r²SCAN+U run on RbPb2PuCl8 (space group P-1) finished: saturation magnetisation μ_0M_s = 0.14 T
r²SCAN run on Rb6GeF12 (space group R-3) finished: saturation magnetisation μ_0M_s = 0.058 T, P(EF) = -100 %
r²SCAN run on AuLa₆Si₂ (space group Immm, No. 71) finished: saturation magnetisation μ_0M_s = 0.017 T, P(EF) = -7 %
r²SCAN run on Al₅Mn₂V (space group I4/mmm, No. 139) finished: saturation magnetisation μ_0M_s = 0.48 T, P(EF) = -47 %
r²SCAN run on V5Si4 (space group P41212) finished: saturation magnetisation μ_0M_s = 0.19 T, P(EF) = 28 %
r²SCAN run on CuY₂Si (space group P2₁/m, No. 11) finished: saturation magnetisation μ_0M_s = 0.12 T, P(EF) = 47 %
r²SCAN run on ReEuH₉ (space group Cmcm, No. 63) finished: saturation magnetisation μ_0M_s = 0.85 T
r²SCAN+U run on Cr₃KO₅ (space group C2/m, No. 12) finished: saturation magnetisation μ_0M_s = 0.34 T
r²SCAN run on PtFe₂ (space group Immm, No. 71) finished: saturation magnetisation μ_0M_s = 1.88 T, P(EF) = -55 %
r²SCAN run on PaMnPb₂S₅ (space group Cmc2₁, No. 36) finished: saturation magnetisation μ_0M_s = 0.052 T
r²SCAN run on OsPtSrO₆ (space group P312, No. 149) finished: saturation magnetisation μ_0M_s = 0.18 T
r²SCAN run on CaBaF₅ (space group Pmmm, No. 47) finished: saturation magnetisation μ_0M_s = 0.11 T, P(EF) = -100 %
r²SCAN run on Pd₉MnZr₂ (space group P4/mmm, No. 123) finished: saturation magnetisation μ_0M_s = 0.27 T, P(EF) = -11 %
r²SCAN run on Pd2PtAu (space group R-3m) finished: saturation magnetisation μ_0M_s = 0.18 T, P(EF) = -43 %
r²SCAN+U run on Fe₅Yb₃O₁₂ (space group Ia-3d, No. 230) finished: saturation magnetisation μ_0M_s = 0.10 T; vs measured: saturation magnetisation = 0.163 T (garnet, 298 K)
r²SCAN run on MnCo3 (space group Pm-3m) finished: saturation magnetisation μ_0M_s = 2.24 T, P(EF) = -61 %; vs measured: Co0.75Mn0.25 (alloy, Fm-3m): saturation moment per atom = 0.5 μB (magnetisation)
r²SCAN+U run on NpBa₆O₈ (space group Fm-3m, No. 225) finished: saturation magnetisation μ_0M_s = 0.11 T
r²SCAN run on Ta3Fe5B2 (space group P4/mbm) finished: saturation magnetisation μ_0M_s = 0.038 T, P(EF) = 9 %
r²SCAN+U run on AmGe₂VO₇ (space group C2, No. 5) finished: saturation magnetisation μ_0M_s = 0.66 T
r²SCAN run on Sc4CuAl (space group Cm) finished: saturation magnetisation μ_0M_s = 0.18 T, P(EF) = 18 %
r²SCAN+rVV10 run on C₁₅H₁₅CuN₂O₆P (space group P-1, No. 2) finished: saturation magnetisation μ_0M_s = 0.031 T
r²SCAN run on CrPt2Cu (space group P4/mmm) finished: saturation magnetisation μ_0M_s = 0.69 T, P(EF) = 71 %
r²SCAN run on Ni3Pt4Zn2 (space group C2/m) finished: saturation magnetisation μ_0M_s = 0.26 T, P(EF) = -41 %
r²SCAN+rVV10 run on OsAgCl₂F₆ (space group Cmmm, No. 65) finished: saturation magnetisation μ_0M_s = 0.18 T